| formula | space group | system | expt. | functional | remark | result |
|---|---|---|---|---|---|---|
| PbCd2SeTe2 | Cm, monoclinic | under uniaxial strain of +0.75% in the [010] direction | - | HSEsol | - | calculated direct band gap 2.052 eV |
| LiCdInSe3 | Cm | +1.2% biaxial strain in the (001) plane | - | r2SCAN | - | calculated direct band gap 1.528 eV |
| GaAl3As4 | P-43m | +1.5% biaxial strain in the (001) plane | unstrained Ga0.25Al0.75As (alloy, F-43m): smallest direct gap 2.42 eV (300 K, Schottky barrier photoresponse) | optB86b-vdW | - | calculated direct band gap 1.104 eV |
| LiZn2GaS4 | I-42m, tetragonal | under an applied pressure of 5 GPa | - | r2SCAN0 | - | calculated direct band gap 5.140 eV |
| Al4AsSb3 | Pmm2, orthorhombic | - | - | HSE06 | - | calculated direct band gap 1.464 eV |
| AlVO4 | F-43m, cubic | - | - | HSE12s | - | calculated direct band gap 5.530 eV |
| Cd5ZnSeS3Te2 | Cm | -3% biaxial strain in the (010) plane | - | r2SCAN | - | calculated direct band gap 1.160 eV |
| SrPtSeO6 | P312, trigonal | - | - | HSE06 | - | calculated direct band gap 4.048 eV |
| WZ InP | - | under uniaxial strain of +1.5% in the [1-100] direction | InP (P63mc): band gap 1.42 eV (nanostructure, 300 K, photoluminescence) | r2SCAN0 | - | calculated direct band gap 2.373 eV; ΔE vs. the undeformed cell 1.755 meV atom⁻¹; uniaxial tensile stress (negative in compression) 1.497 GPa |
| tetradymite-type Bi2Te2Se | R-3m | +3% uniaxial strain along [1-100], other dimensions held | Bi2Te2Se (R-3m): band gap 0.3 eV (n-type) | GW (G0W0 from r2SCAN) | - | calculated direct band gap 0.600 eV |
| Ag2TlPO4 | I-42m, tetragonal | using the Na2TlPO4 cell parameters | - | HSE06 | - | calculated direct band gap 3.419 eV |
| Zn4S2SeTe | R3m, rhombohedral | - | - | vdW-DF3-opt2 | doubtful: the gap is so narrow that the bands may be crossed or inverted | calculated direct band gap 0.134 eV |
| Al3B2As5 | R3m, rhombohedral | (10-10) in-plane biaxial strain of +2.4% | - | HSE06 | - | calculated direct band gap 1.098 eV; ΔE vs. the undeformed cell 13.80 meV atom⁻¹; average in-plane stress (σxx + σyy)/2 (tensile > 0) 4.665 GPa |
| MgGa2As2O7 | R32, rhombohedral | - | - | HSE06 | - | calculated direct band gap 5.321 eV |
| trirutile MgTa2O6 | - | under uniaxial strain of +1.6% in the [110] direction | MgTa2O6 (P42/mnm): optical gap 4.28 eV (at an unstated temperature, from the absorption edge in transmission, on a single crystal) | HSE06 | - | calculated direct band gap 4.433 eV; ΔE vs. the undeformed cell 3.287 meV atom⁻¹; uniaxial tensile stress (negative in compression) 5.715 GPa |
| CuAlSe2 | Pm, monoclinic | under an applied pressure of 0.5 GPa | CuAlSe2 (chalcopyrite, I-42d) at ambient pressure: band gap 2.7 eV (298 K) | OFR2 | - | calculated direct band gap 1.053 eV |
| Zn3S2Te | R3m, rhombohedral | - | - | mBJ | - | calculated direct band gap 1.655 eV |
| BaZrP2O8 | C2/m, monoclinic | using the BaGeP2O8 cell parameters | - | HSE06 | - | calculated direct band gap 6.401 eV |
| Pb4CdSTe4 | R-3m, rhombohedral | under an applied pressure of 4 GPa | - | r2SCAN | - | calculated direct band gap 0.869 eV |
| RbNa2SbO4 | I-42m, tetragonal | (001) in-plane biaxial strain of +3% | - | mTASK | - | calculated direct band gap 5.114 eV |
| CdHgZn2Te4 | P-4m2 | - | - | HSE06 | - | calculated direct band gap 1.273 eV |
| CsLiZnSe2 | I-4m2 | on the lattice of CsLiZnS2 | - | HISS+SOC | - | calculated direct band gap 3.676 eV |
| Cu2Ga2Se3Te | C2, monoclinic | - | - | HSE06 | - | calculated direct band gap 1.316 eV |
| rhombohedral Ba2BiTaO6 | - | - | Ba2BiTaO6 (R-3): band gap 3.2 eV (film, 40 nm, optical absorption) | HSEsol+SOC | - | calculated direct band gap 2.954 eV |